According to r2SCAN, calcium peroxide (CaO$_2$) (space group Cmce, orthorhombic) has a calculated least direct gap of 3.80 eV. According to HSE06+D3, AgNO2 (space group Imm2) has a calculated least direct gap of 3.69 eV, a density of 4.54 g/cm³ and an energy above competing phases of 133 meV/atom. As measured, it has a density of 4453 kg/m³ (298 K). At the HSE06 level, K$_4$InBr$_5$ (space group I4/m, tetragonal) shows a calculated least direct gap of 3.67 eV. According to HSE06+D3, AgHg2Te2I (space group Cm) has a calculated least direct gap of 0.66 eV, a density of 7.30 g/cm³ and an energy above competing phases of 32 meV/atom. At the r2SCAN+rVV10 level, actinium oxychloride (AcOCl) (space group P4/nmm, tetragonal) shows a calculated least direct gap of 4.77 eV. According to HSE06, CsMoO3(IO3) (space group Pna21) has a calculated least direct gap of 3.80 eV. Measurements on it find a band gap of 3.1 eV (approximate). According to HSE06, Si$_3$Cl$_4$F$_4$ (space group P1, triclinic) has a calculated least direct gap of 2.90 eV. According to HSE06, ordered W$_{0.5}$Mo$_{0.5}$Se$_2$ (space group P$\bar{6}$m2, hexagonal) has a calculated least direct gap of 1.68 eV. As measured, W0.5Mo0.5Se2 (alloy, P63/mmc) has a smallest direct gap of 1.56 eV (optical absorption at room temperature).